Calculated properties

PET-MAD-S 1.6+D3(BJ) (machine-learned potential) gives Sc5YN6 [C2/m] a V/N of 12 A^3/atom.

r2SCAN predicts that PbCl2-type ThS$_{2}$ [No. 62] has a calculated band gap of 1.4 eV.

PBE predicts that BaSrTi2O6 [P4mm] has a calculated E$_{g}$ (direct) of 2.287 eV. In the lab, BaSrTi2O6 (alloy, Pm-3m) shows a smallest direct gap of 3.96 eV (film, optical transmittance).

rev-vdW-DF2 predicts that Cr$_{2}$PtSe$_{2}$Te$_{4}$ [No. 156] ((0001) in-plane biaxial strain of +1.5%) has a V/N of 24 A^3/atom.